tetragonal LiZn₂AlSe₄ (space group I4̄) by HSE06 => mean electron mass 0.19 electron masses
orthorhombic Sr₃CaS₄ (space group Cmmm) by PBEsol => calculated band gap 2.24 eV
tetragonal In₂OTe₂ (space group I4₁md) by r²SCAN => mean electron mass 0.20 electron masses
La2TaNb3Au4 (space group C222) by PET-OMat-S (machine-learned potential) => energy of formation -0.17 eV per atom
Zn2Sc6O (space group Fm-3m) by PBEsol+U => density of states within about 0.2 eV of the Fermi level 0.809 states/eV per atom
trigonal PbSiC (space group P3̄m1) by HSE06 => calculated band gap 0.00 eV
rutile SnO₂ (space group P4₂/mnm), +2.4% shear deformation between [001] and [110] by LDA (VWN) => calculated band gap 1.03 eV [observed: unstrained SnO2 (P42/mnm): band gap = 3.5 eV (approximate)]
ilmenite CdSnO₃ (space group R3̄), +2.4% biaxial strain parallel to (101̄0) by r²SCAN => lattice constant c 15.38 Å, density 6.943 g/cm³, mean distance to the nearest neighbour 2.095 Å, shortest distance from Cd to its first shell of neighbours 2.232 Å, longest distance from Cd to its first shell of neighbours 2.546 Å, strain normal to the (10-10) plane -2.074 % [observed: unstrained CdSnO3 (ilmenite, R-3): a = 5.454, c = 14.968 Å; unstrained CdSnO3 (perovskite type, Pnma): density = 7.615 g/cm³ (X-ray cell volume)]
tetragonal Mg₂Sc₂Cu₃Zn (space group P4̄m2) by rev-vdW-DF2 => calculated band gap 0.00 eV
trigonal Ir₇Rh₂ (space group P3̄1m) by optB88-vdW => density of states within about 0.2 eV of the Fermi level 1.085 states/eV per atom
CuBTe2 (space group I-42d) by LDA => volume 20.4 Å³ per atom
tetragonal Ru₃RhSn₈ (space group P422) by SevenNet-0 (machine-learned potential) => shear modulus (Hill average) 23.50 GPa, Young's modulus (Hill average) 65.66 GPa, highest zone-centre vibration of the computed cell 202.1 cm⁻¹, energy of mixing from RuSn2 and RhSn2 in the I4/mcm structure -0.635 meV/atom, Poisson's ratio (Hill average) 0.397, longitudinal speed of sound in a polycrystal 3.852 km/s
tetragonal Hf₂MnAu (space group P4/mmm), fixed Hf₂MoAu cell by r²SCAN (remark: doubtful; without LO-TO splitting) => top optical phonon 211 cm⁻¹
trigonal Cd₃HgSTe₃ (space group P3m1), -0.5% strain applied along the [112̄0] axis by PBEsol => volume 31.7 Å³ per atom
trigonal Sc₂CF₂ (space group P3̄m1) by HLE17 => mean electron mass 0.81 electron masses
rhombohedral NaLuBi₂O₆ (space group R3) by r2SCAN+D3(BJ)-ATM (remark: doubtful) => mean electronic relative permittivity 5.965, long-wavelength refractive index (mean over directions) 2.442
tetragonal Zr₂AuZn (space group P4/mmm) by SevenNet-0 (machine-learned potential) => volume 19.3 Å³ per atom
Si2GeSn (space group Pmm2) by LDA => energy of formation 0.10 eV per atom
InScB2N4 (space group I-42m) by PET-OMAD-S (machine-learned potential) => lowest optical phonon at the zone centre (negative if imaginary) 213.0 cm⁻¹
cubic LaYInZn (space group F4̄3m) by PBEsol => energy of formation -0.41 eV per atom
TaW2Mo (space group Pm) by optB86b-vdW => energy of formation -0.08 eV per atom
tetragonal Zn₂SnSiSb₄ (space group I4̄) by HSE06 => calculated band gap 0.92 eV
chalcopyrite-type CuPN₂, -0.8% biaxial strain parallel to (110) by r²SCAN => volume 9.5 Å³ per atom
Cu2O (space group Pn-3m), +1.5% uniaxial strain along [111] by HSE06 => calculated smallest direct gap 2.037 eV [observed: unstrained Cu2O (Pn-3m): band gap = 2.17 eV (0 K)]
rhombohedral BiAuTe₂ (space group R3̄m) by PET-OMat-S (machine-learned potential) (remark: without LO-TO splitting) => top optical phonon 201 cm⁻¹
Hf2SnPtSe8 (space group P2/m), -1.2% uniaxial strain along [100] by r2SCAN+D3(BJ) => density of states within about 0.4 eV of the Fermi level 0.218 states/eV per atom, energy relative to the unstrained cell 0.815 meV/atom, uniaxial stress, positive in tension -0.913 GPa
beta-Ca₃N₂ by GLLB-SC => calculated smallest direct gap 2.677 eV [observed: Ca3N2 (α, anti-bixbyite, Ia-3): band gap = 1.55 eV]
orthorhombic LaRhNi (space group Imma) by PBEsol => resistivity at 300 K 34.4 μΩ cm
monoclinic Pb₆S₅Te (space group C2/m) by GW (G₀W₀@r2SCAN) => calculated smallest direct gap 0.893 eV
orthorhombic SnSe (space group Pnma), +1.6% strain applied along the [100] axis by r2SCAN+rVV10 (remark: without LO-TO splitting) => top optical phonon 192 cm⁻¹
L12 PtFe₃ (space group Pm3̄m) by EAM (force field) => volume 11.9 Å³ per atom [observed: volume = 12.97 Å³/atom (diffraction)]
tetragonal Sr₂Pd (space group I4/mcm) by PBEsol (remark: without LO-TO splitting) => top optical phonon 135 cm⁻¹